crystal & symmetry & case & theory & result & experiment \\
\hline
GdBi2O4Cl & P4/mmm & - & DFT (PBEsol) & lattice constant a 3.867 Å; lattice constant c 8.876 Å & a = 3.876, c = 8.922 Å (diffraction) \\
Ba₂SrS₃ & Immm & - & HSE06 hybrid DFT & lattice constant a 4.436 Å; lattice constant b 6.303 Å; lattice constant c 13.35 Å; density 4.079 g/cm³; mean distance to the nearest neighbour 3.103 Å; shortest distance between two atoms 3.063 Å & - \\
InGa₄Al₃P₈ & Pm & - & r2SCAN meta-GGA & lattice constant a 6.755 Å; lattice constant b 7.803 Å; lattice constant c 6.760 Å & - \\
chalcopyrite CuGaTe2 & I-42d & As substituting for Ga, 1 in 8 & r2SCAN meta-GGA & lattice constant a 6.057 Å; lattice constant c 12.06 Å; mean distance from the doped site to its 4 nearest neighbours 2.801 Å; change in volume per atom 1.219 % & - \\